First-principles data

Compound & Symmetry & Case & Method & Calculated bandgap [eV] & lab value \\
\hline
Hf3TiO8 & Immm & - & r²SCAN+rVV10 & 2.97 & - \\
NiPtAl$_2$ & P4/mmm & -0.8% uniaxial deformation along [001] & HSE06 hybrid DFT & 0.00 & - \\
powellite (CaMoO$_4$) & - & ε$_{biax}$ = +1% in the (001) plane & r2SCAN meta-GGA & 3.81 & unstrained CaMoO4 (tetragonal scheelite, I41/a): band gap = 3.79 eV (powder, UV-vis diffuse reflectance) \\
Sc$_2$GaN$_3$ & I4/mmm & ε$_{biax}$ = +2% in the (001) plane & WC & 0.41 & - \\
B$_4$P$_3$N & Imm2 & - & DD-RSH-CAM & 0.88 & - \\
ordered Cd$_{0.6}$Mg$_{0.4}$S$_{0.8}$Te$_{0.2}$ & R3m & - & r²SCAN0 & 2.34 & - \\
HfSeH2 & R3m & on the lattice of HfSH2 & PBEsol0 & 1.57 & - \\
InN & F-43m & - & r²SCANh & 0.51 & band gap = 0.61 eV (zincblende, direct) \\
MgNiO$_2$ & Pmmm & - & DD-RSH-CAM & 5.42 & - \\
chalcopyrite ZnSiAs2 & I-42d & at 2 GPa & r2SCAN meta-GGA & 1.38 & ZnSiAs2 (I-42d) at ambient pressure: band gap = 1.74 eV \\
elpasolite Cs$_2$LiLaCl$_6$ & - & - & SCAN & 5.39 & - \\
Sr$_3$BAsO$_3$ & P6$_3$/mmc & - & HSEsol & 2.66 & - \\
ordered CdS$_{0.4}$Se$_{0.6}$ & R3m & ε$_{biax}$ = -0.5% in the (0001) plane & r²SCANh & 1.59 & - \\
Hf$_2$Mo & Cmcm & - & HSEsol+SOC & 0.00 & - \\
Zr$_2$Rh$_3$Si & R-3m & - & LDA (VWN) & 0.00 & - \\
BaSr$_4$N$_2$O$_2$ & C2/m & - & HSE06 hybrid DFT & 1.36 & - \\